First-principles data

HSE06 hybrid DFT predicts that TlHgCl3 (Pnma) has a calculated bandgap energy of 4.1 eV. When TlHgCl3 (Pnma) is measured, the band gap is 2.74 eV (single crystal, 292 K, optical absorption edge).